manganese(II) telluride (Cmcm, #63); MACE-MPA-0 (machine-learned potential) (remark: doubtful); volume per atom 23.9 Å³/atom; vs experiment: MnTe (P63/mmc): volume 25.25 Å³/atom (diffraction)
NaBiO2 (P63/mmc); MACE-MPA-0 (machine-learned potential); energy relative to the P4mm phase 75.29 meV/atom
TlNaTiF6 (F-43m); GGA-PBE (remark: doubtful); reciprocal of the direction-averaged inverse hole effective mass 1.981 m0
GeGa4Te7 (P-3m1, #164); LDA (remark: doubtful: it includes the strain energy of another functional's geometry); formation energy from the elements -0.15 eV per atom
V4Ni8CuB2 (I-42m, #121); GGA-PBE; magnetic moment per atom 0.34 μB/atom
Ga8As7P (P3m1, #156), -0.8% biaxial strain in the (0001) plane; GGA-PBEsol; strain component in the direction normal to (0001) 0.309 %
Mo4S3Se5 (P3m1, #156), -1.6% biaxial strain in the (0001) plane; GFN1-xTB (tight binding) (remark: doubtful: it relaxed to a cell whose proportions differ from the given one's by over 8%); volume per atom 18.8 Å³/atom
RuCo7 (P4/mmm, #123); SevenNet-l3i5 (machine-learned potential); minimum optical phonon frequency ω_min at the Γ point (imaginary modes negative) 120.1 cm^-1
In7AlP2As6 (Pm, #6), at 6 GPa; HSE03; calculated band gap Eg 1.05 eV
cubic perovskite strontium zirconium oxide; PBE0@PBE; calculated band gap Eg 5.88 eV
HfSSe (P3m1, #156), P3m1 order with 50% unlike pairs; LDA (remark: doubtful: it includes the strain energy of another functional's geometry); ΔE relative to the P3m1 ordered structure (25% unlike pairs) -2.492 meV/atom
Hf5CN4 (R-3m, #166), -2.4% biaxial strain in the (0001) plane, other dimensions held; GGA-PBEsol; density of states within about 0.2 eV of the Fermi energy 0.258 states/eV per atom; energy relative to the unstrained structure 28.54 meV/atom; average in-plane stress (tensile positive) -17.34 GPa
GeSiO4 (P21/c), -0.5% uniaxial strain along [010]; HSE06@PBE; calculated minimum direct energy gap 4.975 eV
rhombohedral perovskite potassium niobium oxide; PET-MAD-S 1.6 (machine-learned potential); volume per atom 13.1 Å³/atom; vs experiment: KNbO3 (P4mm): volume 12.98 Å³/atom (diffraction)
Ta2Nb4S15 (Cm, #8); HSE06@PBE; calculated minimum direct energy gap 1.415 eV
Ru5Pt3Ag2 (Cmmm, #65), -3% uniaxial strain along [100]; GGA-PBE; magnetic moment per atom 0.10 μB/atom
BPS4 (I222), +3.6% biaxial strain in the (001) plane, other dimensions held; r2SCAN+D3(BJ) (remark: doubtful); energy relative to the unstrained structure 15.96 meV/atom
In3GaN4 (P-43m, #215), +1.5% biaxial strain in the (001) plane; GGA-PBEsol; D_calc 6.720 g/cm³; mean NN distance 2.049 Å; d_min(N–first shell) 1.982 Å; longest center-to-vertex distance in the N coordination polyhedron 2.163 Å; strain component in the direction normal to (001) -1.991 %
NiIr (Imma, #74); LDA; calculated band gap Eg 0.00 eV
InGaAl2S6 (Pm, #6); MACE-MPA-0 (machine-learned potential) (remark: without LO-TO splitting); top zone-centre optical mode 501 cm^-1
body-centered cubic molybdenum, +1.6% biaxial strain in the (001) plane; GGA-PBE; density of states within about 0.2 eV of the Fermi energy 0.638 states/eV per atom; mean carrier speed at the Fermi energy 7.636 10⁵ m/s; energy relative to the unstrained structure 12.74 meV/atom; average in-plane stress (tensile positive) 7.897 GPa
Pb2TiAsO6 (Fm-3m), at 4 GPa; MACE-MPA-0 (machine-learned potential); volume per atom 12.5 Å³/atom
CoZnO2 (P3m1, #156), P3m1 order with 33% unlike pairs; PBE+U; largest atomic spin magnetic moment 2.762 μB
Ba3SrZr2O8 (Amm2, #38); rSCAN (remark: doubtful: it includes the strain energy of another functional's geometry); formation energy from the elements -3.36 eV per atom
WPt (P4/mmm), -4.5% uniaxial strain along [110]; GGA-PBE; cell length a 2.716 Å; unit-cell parameter c 4.200 Å; D_calc 20.36 g/cm³; mean NN distance 2.716 Å; d_min(Pt–first shell) 2.716 Å; longest center-to-vertex distance in the Pt coordination polyhedron 2.893 Å
LuGaPAs (Pmm2), -1.6% biaxial strain in the (010) plane; GGA-PBEsol; minimum optical phonon frequency ω_min at the Γ point (imaginary modes negative) 38.93 cm^-1
zinc-blende SiGe (F-43m); GFN1-xTB (tight binding); volume per atom 23.1 Å³/atom
TaNbMo2S8 (Pm, #6), -3.6% uniaxial strain along [010], other dimensions held; r2SCAN+rVV10; density of states within about 0.4 eV of the Fermi energy 0.464 states/eV per atom
Sc2InAl2N5 (Immm, #71), at 6 GPa; GGA-PBEsol; cell length a 3.063 Å; cell parameter along the b axis 4.380 Å; unit-cell parameter c 15.21 Å; D_calc 5.350 g/cm³; mean NN distance 2.102 Å
Si4GeCSn2 (Cm, #8); TPSS; density of states within about 0.2 eV of the Fermi energy 0.116 states/eV per atom
AlRhCu2 (P4/mmm, #123); SevenNet-l3i5 (machine-learned potential) (remark: without LO-TO splitting); top zone-centre optical mode 296 cm^-1
RhCo3 (P-6m2), at 5 GPa; GGA-PBEsol; volume per atom 11.1 Å³/atom